r²SCAN, against HSE06's band edges gives a H interstitial defect (Hᵢ) in orthorhombic ordered Hg₀.₂₅Zn₀.₇₅O [Pmn2₁] an E_f(H_i⁺, EF = E_VBM) of -1.11 eV. HSE06 predicts that tetragonal ordered MgSn₀.₅Si₀.₅N₂ [I-42m] has a calculated minimum direct band gap of 3.19 eV. r²SCAN predicts that tetragonal Fe₇Pd₃ [P4/mmm] has a net magnetization of 2.18 Bohr magnetons per atom. r²SCAN gives rhombohedral AlCaO₆PbTa [R3] a calculated minimum direct band gap of 4.02 eV. r²SCAN+D4 predicts that tetragonal ordered Ta₃Se₀.₅S₀.₅ [P4mm] has a bulk elastic modulus of 90 GPa. r²SCAN+rVV10 predicts that Pb5Ti4O13 [C2] has a calculated electronic band gap of 2.37 eV. r²SCAN gives orthorhombic Be₄N₄Th [Cmmm] an atomic volume of 9.6 Å3/atom. r²SCAN predicts that monoclinic C₈W₂Y₄Zr₅ [P2/m] has a net magnetization of 0.00 Bohr magnetons per atom. r²SCAN predicts that monoclinic CmTi₂O₆ [C2/m] has an atomic volume of 12.4 Å3/atom. HSE06 gives monoclinic O₉Sr₃Y₄ [C2/m] a calculated minimum direct band gap of 4.85 eV, a ρ of 5.23 g/cm^3 and a decomposition energy (negative if stable) of 38 meV atom⁻¹. r²SCAN+rVV10 predicts that monoclinic O₇Si₂Y₂ [P2/c] has a ρ of 4.20 g/cm^3, a decomposition energy (negative if stable) of 43 meV atom⁻¹ and a cohesive energy per atom of 6.99 eV atom⁻¹. Experiment gives O7Si2Y2 (phase not stated) a density of 4.06 g/cm³. r²SCAN gives rhombohedral Co₄Cu₃Hf₄Mg₃Sb₇ [R3] a ρ of 8.70 g/cm^3, a decomposition energy (negative if stable) of 95 meV atom⁻¹ and a cohesive energy per atom of 4.21 eV atom⁻¹. r²SCAN predicts that BaLuHO2 [P4/mmm] has a ρ of 7.42 g/cm^3, a decomposition energy (negative if stable) of 55 meV atom⁻¹ and a cohesive energy per atom of 5.52 eV atom⁻¹. r²SCAN gives tetragonal AsCuIn₂S₂ [I-4m2] a net magnetization of 0.00 Bohr magnetons per atom. r²SCAN+rVV10 predicts that tetragonal Cl₂O₃Si₂ [I-42d] has an atomic volume of 20.5 Å3/atom. When Cl2O3Si2 (R-3) is measured, the volume is 20.34 Å³/atom (291 K, diffraction). r²SCAN gives monoclinic F₄SnZn [C2/c] a net magnetization of 0.00 Bohr magnetons per atom. HSE06 gives rhombohedral Cd₁₀Mg₁₄Se₂₆Zn₃ [R3m] a calculated electronic band gap of 2.14 eV. HSE06 gives orthorhombic C₃Ta₂Ti [Immm] a calculated electronic band gap of 0.00 eV. r²SCAN+rVV10 predicts that Pr9In2As8 [R-3m] has an elastic shear modulus of 43 GPa and an elastic modulus of 107 GPa. r²SCAN gives the (021) surface of ZrMo3N6 [Pmn21] a surface energy γ of 2.40 J m⁻². r²SCAN+rVV10 predicts that monoclinic AsBi₃Se₃ [P2₁/m] has a ρ of 7.49 g/cm^3, a decomposition energy (negative if stable) of 59 meV atom⁻¹ and a cohesive energy per atom of 2.95 eV atom⁻¹. r²SCAN gives a (111) slab of tetragonal Ca₇LaO₃₂SbW₇ [P-4] a surface energy γ of 0.77 J m⁻². r²SCAN predicts that CaIrO3 [Cmcm] has a ρ of 8.24 g/cm^3, a decomposition energy (negative if stable) of -2 meV atom⁻¹, a cohesive energy per atom of 5.45 eV atom⁻¹ and a density of states at the Fermi level of 0.24 per eV per atom. r²SCAN predicts that tetragonal Co₂Si₂Zr [P4/nmm] has an elastic shear modulus of 92 GPa and an elastic modulus of 240 GPa.